Calculated properties

[r²SCAN+rVV10 with HSE06 band edges] Fm-3m KBr(100) on Fd-3m Si(111): valence-band offset (film minus the substrate) = -3.02 eV, conduction-band offset (film minus the substrate) = 1.38 eV
[r²SCAN+rVV10] P3̄m1 MgBr₂(0001)/P4/nmm BiOI(001): ideal work of separation (W_sep) = 0.171 J m⁻², shortest interfacial contact distance = 3.81 Å, interface dipole Δ = -0.0423 eV
[r²SCAN+rVV10 with HSE06 band edges] P2₁3 RuSi(110) with a Fm3̄m NaF(100) overlayer, fit 2: valence-band offset (film minus the substrate) = -4.97 eV, conduction-band offset (film minus the substrate) = 3.17 eV
[r²SCAN] a-SiO₂/praseodymium oxide/a-HfO₂ heterostructure (remark: a learned potential made the glass): Vth shift = -0.682 V, thickness increment Δt = 2.85 Å, energy difference ΔE per cation relative to the parent oxide crystal = -0.422 eV
[r²SCAN+rVV10] I41/amd Sn(110) on Fm-3m SrS(100), fit 2: shortest interfacial contact distance = 2.89 Å, interface dipole Δ = 1.25 eV
[r²SCAN] beta-tridymite silica in #194: mean atomic volume = 16.9 Å^3/atom; vs lab value: volume = 15.23 Å³/atom (diffraction)
[r²SCAN] MgVSiO4 in Imma: formation energy from the elements = -2.82 eV per atom
[HSE06 + spin-orbit coupling] ZnS₁₋ₓTeₓ (x = 0.5)/InₓAl₁₋ₓP (x = 0.625) interface on In₀.₉₅Ga₀.₀₅P(110) (remark: this method failed a lab check: barrier for electrons): conduction-band offset (second layer minus the first layer) = -0.139 eV
[r²SCAN+rVV10] I4̄2m Zr₃GeO₈(001)/Fm3̄m NdN(100): ideal work of separation (W_sep) = 2.07 J m⁻², shortest interfacial contact distance = 2.05 Å, interface dipole Δ = 2.16 eV
[r²SCAN+rVV10] Im3̄m Fe(110)/P4₂/mnm MgF₂(101), fit 2: shortest interfacial contact distance = 2.09 Å, interface dipole Δ = 0.945 eV
[r²SCAN+rVV10] C2/m TaAs2(20-1) on Fd-3m C(110): shortest interfacial contact distance = 2.02 Å
[r²SCAN] thallium monosulfide in #225: net magnetization = 0.00 μB per atom
[r²SCAN+rVV10] F4̄3m AlSb(110)/F4̄3m BeSe(110): ideal work of separation (W_sep) = 0.239 J m⁻², shortest interfacial contact distance = 2.39 Å, interface dipole Δ = -0.128 eV
[r²SCAN] Hf₉ZnSn₂ in #123, partner: MgO(001): r2SCAN-calculated adhesion work W_adh at the interface with MgO(001) = 1.91 J m⁻²
[r²SCAN] heptachromium tricarbide in #186: computed band gap = 0.00 eV; vs lab value: Cr7C3 (phase not stated): band gap = 0 eV (metallic, no gap)
[r²SCAN+rVV10 with HSE06 band edges] Fm3̄m ZrO₂(111) with a P6₃/mmc MoTe₂(0001) overlayer, fit 2: valence-band offset (film minus the substrate) = 2.73 eV, conduction-band offset (film minus the substrate) = -1.06 eV